Simulation summary

We ran DFT (PBEsol) on a neutral Al vacancy (site 2 of 3) in Zn2InAl3O8 in Cm (28-atom cell) and found that its theoretical largest energy gap near the Fermi level is 2.142 eV and its theoretical energy gap between occupied and unoccupied states is 0.000 eV.
When a two-dimensional structure of alpha-GeSe in Pnma, no. 62 (1 layer thick) is calculated with r2SCAN meta-GGA, the EA is 3.32 eV. In the lab, GeSe (Pnma) shows an electron affinity of 4.27 eV (ionisation energy less the band gap).
We ran r2SCAN meta-GGA on a two-dimensional structure of W2MoReSe8 (tungsten molybdenum rhenium selenide) and found that its maximum local spin moment is 0.576 Bohr magnetons.
We ran HSE06@PBE on a sheet of GaS in R-3m (1 layer) and found that its EA is 3.46 eV.
We ran r2SCAN+D3(BJ) on a neutral In interstitial in InGaS2 in P-3m1 (under +0.75% of biaxial strain in the (0001) plane, 32-atom cell, from the pure elements) (remark: doubtful: it includes the strain energy of another functional's geometry) and found that its defect formation energy is 1.96 eV.
We ran optB88-vdW on cubic Y6Tl2SiC in Fm-3m, no. 225 and found that its volume is 26.9 Å3/atom.
When a neutral aluminum vacancy (V_Al) (site 2 of 6) in monoclinic Al6N5P in Cm, no. 8 (36-atom supercell, referenced to the pure elements) is calculated with PET-OMat-S (machine-learned potential), the defect formation energy is 1.70 eV.
When orthorhombic ZrPtGe2 (zirconium platinum germanide) in Pmn21, no. 31 is calculated with DFT (PBEsol), the a is 4.075 Å, the cell length b is 6.189 Å and the c lattice constant is 5.512 Å.
When triclinic ordered BaSe0.25S1.75 in P1, no. 1 is calculated with WC, the ΔHf is -1.62 eV per atom.
When a two-dimensional structure of monoclinic SnPtS2Se2 in P2/m, no. 10 (2L) is calculated with rev-vdW-DF2, the EA is 4.96 eV.
When B2 AlCo in Pm-3m, no. 221 is calculated with PBE+rVV10L, the theoretical VBM–CBM gap is 0.00 eV. When it is measured, the band gap is 0 eV (metallic, no gap).
We ran r2SCAN meta-GGA on antimony substituting for cobalt (Sb_Co) in trigonal CoSe (cobalt selenide) in P-3m1, no. 164 (sublattice concentration 1/18) (remark: doubtful) and found that its total spin moment ms of the cell is 21.79 Bohr magnetons.